Within r2SCAN, MoSiC₂ (space group P3m1) (at 12 GPa) is found to have a mean atomic volume of 11 Å^3/atom.
AuCu₃O₂ (space group R3̄m) (at 2.5 GPa) was studied in PBE+D3(BJ) (remark: doubtful: it relaxed to a cell whose proportions differ from the given one's by over 8%), where its mean atomic volume equals 14 Å^3/atom.
Within PBE, Pb₂HfTiO₆ (space group Amm2) (remark: doubtful) is found to have a mean atomic volume of 14 Å^3/atom.
Within PBE, Hf2TaNbC4 (space group C2/m) (-1% biaxial strain in the (001) plane) is found to have a mean atomic volume of 12 Å^3/atom.
Within PBEsol, ordered MnS₀.₅Se₀.₅ (space group P6̄m2) (at 15 GPa) is found to have a mean atomic volume of 13 Å^3/atom.
Within SCAN, Hf₂Nb₂TiC₅ (space group I4mm) is found to have a mean atomic volume of 11 Å^3/atom.
Within r2SCAN, elpasolite Cs2NaYF6 (space group Fm-3m) is found to have a mean atomic volume of 18 Å^3/atom.
Within PET-OMAD-S (machine-learned potential), spinel CuRh₂Se₄ (at 5 GPa) is found to have a mean atomic volume of 18 Å^3/atom.
Within r2SCAN, Zr3TaAl2C2 (space group P3m1) (+1.5% uniaxial strain along [0001]) is found to have a mean atomic volume of 17 Å^3/atom.
Within PET-OMAD-S (machine-learned potential), ordered W₀.₅Mo₀.₅O₃ (space group P4/mmm) (at 3 GPa) is found to have a mean atomic volume of 14 Å^3/atom.
delta-TiN was studied in PET-MAD-S 1.6 (machine-learned potential), where its mean atomic volume equals 10 Å^3/atom. As measured, it has a volume of 9.49 Å³/atom (diffraction).
SrGa3 (space group Pm-3m) was studied in MACE-MPA-0 (machine-learned potential), where its mean atomic volume equals 24 Å^3/atom.
Within PET-OMAD-S (machine-learned potential), β-tin Si (space group I41/amd) is found to have a mean atomic volume of 15 Å^3/atom. In the lab, Si (Fd-3m) shows a volume of 20.02 Å³/atom (300 K, diffraction).
Within r2SCAN, D023 ZrAl₃ (space group I4/mmm) (at 5 GPa) is found to have a mean atomic volume of 16 Å^3/atom. When ZrAl3 (I4/mmm) at ambient pressure is measured, the volume is 17.28 Å³/atom (diffraction).
Within MACE-MPA-0 (machine-learned potential), HfTe₂ (space group Pa3̄) is found to have a mean atomic volume of 30 Å^3/atom.
stannite Cu₂HgSiTe₄ was studied in PBE, where its mean atomic volume equals 29 Å^3/atom.